DFT results

D019 Fe$_3$Ga, -1.6% biaxial strain in the (10-10) plane; MS-B86bl; density of states within about 0.2 eV of the Fermi level: 0.565 states/eV per atom; spin polarisation near the Fermi level: -47.53 %; largest spin moment on one atom: 2.328 μB; energy relative to the unstrained cell: 5.933 meV/atom; mean in-plane stress, positive in tension: -4.756 GPa [measured: unstrained Fe3Ga (Fm-3m): ordered moment = 2.18 μB (for Fe, 298 K, site D)]
MgInBr$_2$Cl in P4/mmm, +3% uniaxial strain along [110], other dimensions held; hybrid DFT (HSE06); calculated band gap: 3.59 eV
Ni$_6$SiAs in P4/mmm; HISS; shear modulus (Hill average): 95.95 GPa; Young's modulus (Hill average): 253.3 GPa; elastic constant C11: 346.3 GPa; elastic constant C12: 181.0 GPa; elastic constant C13: 178.7 GPa; elastic constant C33: 344.8 GPa
Ti$_3$Mo$_3$Ge$_2$Si in P-62m, -1% uniaxial strain along [0001]; DFT (r2SCAN) (remark: without LO-TO splitting); highest zone-center phonon frequency: 452 cm⁻¹
HfTaNbCu in F-43m; hybrid DFT (HSE06); volume: 17.4 Å³ per atom
TiPdGe in Pnma; SOGGA; volume: 15.0 Å³ per atom [measured: TiPdGe (P-62m): volume = 15.52 Å³/atom (293 K, diffraction)]
rhombohedral RbLi2BiCl6 in R-3; DFT (r2SCAN); lattice constant a: 6.635 Å; lattice constant c: 23.73 Å; density: 2.869 g/cm³; mean distance to the nearest neighbour: 2.642 Å; mean distance from Cl to its 3 nearest neighbours: 2.648 Å
In4Al3P6Sb in Cm, +1.5% shear strain between [001] and [010]; DFT (r2SCAN); lowest optical phonon at the zone centre (negative if imaginary): 55.64 cm⁻¹
Rb$_2$PtTe$_2$ in Immm; DFT (PBEsol); lowest optical phonon at the zone centre (negative if imaginary): 42.12 cm⁻¹
L12 AuPd$_3$; r2SCAN+rVV10; volume: 15.3 Å³ per atom
Sc$_4$In$_3$N$_7$ in R3m; optB88-vdW; calculated smallest direct gap: 1.400 eV
NbPd$_2$ in Immm; HISS; calculated band gap: 0.00 eV
ZrGa$_2$ in P6/mmm, +3% shear strain between [0001] and [11-20]; DFT (r2SCAN) (remark: doubtful); mean Fermi velocity: 4.761 10⁵ m/s
zinc silicon arsenide (ZnSiAs$_2$) in Pna2$_1$; vdW-DF2; calculated band gap: 0.15 eV [measured: ZnSiAs2 (chalcopyrite, I-42d): band gap = 1.7 eV (300 K, direct)]
baddeleyite-type NbNO in P2$_1$/c; PBEsol+DMFT; calculated band gap: 2.39 eV [measured: NbNO (P21/c): optical gap = 2.1 eV (at an unstated temperature, on a film)]
dimanganese arsenide (Mn$_2$As) in P4/nmm; LAK; density of states within about 0.2 eV of the Fermi level: 0.547 states/eV per atom; spin polarisation near the Fermi level: -24.21 %; largest spin moment on one atom: 4.002 μB [measured: ordered moment = 3.5 μB (Cu2Sb (C38) type, for Mn, 298 K, B site, neutron diffraction)]
CsRbMg$_3$SiAs$_4$ in P2, +3% shear strain between [010] and [100]; DFT (PBEsol) (remark: doubtful); mean electronic relative permittivity: 7.554; long-wavelength refractive index (mean over directions): 2.748
Pt3Zn in Fmmm; hybrid DFT (HSE06); density of states within about 0.4 eV of the Fermi level: 0.759 states/eV per atom
MoIrGeSi in P4mm; hybrid DFT (HSE06); density of states within about 0.2 eV of the Fermi level: 0.386 states/eV per atom; mean Fermi velocity: 5.919 10⁵ m/s
rock-salt sodium bromide, +2% uniaxial strain along [110], other dimensions held; DFT (r2SCAN); mean distance to the nearest neighbour: 2.966 Å; shortest distance from Na to its first shell of neighbours: 2.966 Å; longest distance from Na to its first shell of neighbours: 2.996 Å
Hf3Ta3Sn2 in R32; DFT (PBEsol); volume: 19.6 Å³ per atom
Ru$_3$CN$_2$ in Amm2, on the lattice of Ta3CN2; PET-OMat-S (machine-learned potential) (remark: without LO-TO splitting); highest zone-center phonon frequency: 636 cm⁻¹
HfS6TiZr in Cm, +2.4% uniaxial strain along [010]; DD-RSH-CAM; calculated smallest direct gap: 1.575 eV
MnP-type nickel monosilicide in Pnma, +2% uniaxial strain along [100]; DFT (PBEsol) (remark: without LO-TO splitting); highest zone-center phonon frequency: 414 cm⁻¹ [measured: NiSi (Pnma): highest zone-centre phonon = 398 cm⁻¹ (film, Raman scattering at room temperature)]